DFT results

HfSSe₃Sn (P3m1, trigonal), under 1.5 GPa pressure; PBE+D3(BJ) (remark: without LO-TO splitting); highest phonon wavenumber at q = 0 (without LO–TO splitting) 326 1/cm
Rb2Se (Fm-3m), on the lattice of Rb2S; SevenNet-0 (machine-learned potential) (remark: without LO-TO splitting); highest phonon wavenumber at q = 0 (without LO–TO splitting) 96 1/cm
RuAl₂ intermetallic (I4/mmm, tetragonal), under 15 GPa pressure; DFT (PBE) (remark: without LO-TO splitting); highest phonon wavenumber at q = 0 (without LO–TO splitting) 481 1/cm
SiS2-type beryllium chloride; r²SCAN+D3(BJ) (remark: without LO-TO splitting); highest phonon wavenumber at q = 0 (without LO–TO splitting) 696 1/cm
magnesium zinc oxide (MgZnO₂) (P4̄m2, tetragonal), -3% biaxial strain in (001), no Poisson relaxation; DFT-LDA (remark: without LO-TO splitting); highest phonon wavenumber at q = 0 (without LO–TO splitting) 620 1/cm
magnesium metasilicate (MgSiO₃) (C2/m, monoclinic), +3% biaxial strain in (100), no Poisson relaxation; rigid-ion Morse (force field) (remark: without LO-TO splitting); highest phonon wavenumber at q = 0 (without LO–TO splitting) 870 1/cm [experimental value: unstrained MgSiO3 (R-3): highest zone-centre phonon 802 cm⁻¹ (powder, 293 K, Raman spectroscopy)]
Ag₅CuSn₂ intermetallic (Pm, monoclinic); PET-OMat-S (machine-learned potential) (remark: without LO-TO splitting); highest phonon wavenumber at q = 0 (without LO–TO splitting) 147 1/cm
anatase titanium dioxide, (100)-plane biaxial strain: -3%; GFN1-xTB (tight binding) (remark: without LO-TO splitting); highest phonon wavenumber at q = 0 (without LO–TO splitting) 591 1/cm [experimental value: unstrained TiO2 (anatase, I41/amd): highest zone-centre phonon 639 cm⁻¹ (powder, Raman)]
scandium gallium oxide (ScGaO₃) (C2/c, monoclinic); MACE-MPA-0 (machine-learned potential) (remark: without LO-TO splitting); highest phonon wavenumber at q = 0 (without LO–TO splitting) 742 1/cm
PTaO4 (Cmmm), +3% uniaxial strain along [010], other dimensions held; DFT (PBEsol) (remark: without LO-TO splitting); highest phonon wavenumber at q = 0 (without LO–TO splitting) 759 1/cm
Zn2PH (P-6m2); DFT-LDA (remark: without LO-TO splitting); highest phonon wavenumber at q = 0 (without LO–TO splitting) 645 1/cm
wurtzite GaN (P63mc), +1.5% biaxial strain in the (11-20) plane; DFT (PBEsol) (remark: without LO-TO splitting); highest phonon wavenumber at q = 0 (without LO–TO splitting) 658 1/cm [experimental value: unstrained GaN (P63mc): highest zone-centre phonon 692 cm⁻¹ (300 K, inelastic x-ray scattering)]
cubic potassium tin iodide, under 6 GPa pressure; r2SCAN meta-GGA (remark: doubtful: the k-mesh, or the interpolation on it, may be too coarse; without LO-TO splitting); highest phonon wavenumber at q = 0 (without LO–TO splitting) 137 1/cm
PbNi3S4 (Pmmm); DFT (PBEsol) (remark: without LO-TO splitting); highest phonon wavenumber at q = 0 (without LO–TO splitting) 423 1/cm
indium aluminum phosphide (InAlP₂) (P4̄m2, tetragonal), -3% [001] uniaxial strain; MACE-MPA-0 (machine-learned potential) (remark: without LO-TO splitting); highest phonon wavenumber at q = 0 (without LO–TO splitting) 398 1/cm
cesium cadmium arsenide (CsCd₄As₃) (P4/mmm, tetragonal); revPBE (remark: without LO-TO splitting); highest phonon wavenumber at q = 0 (without LO–TO splitting) 178 1/cm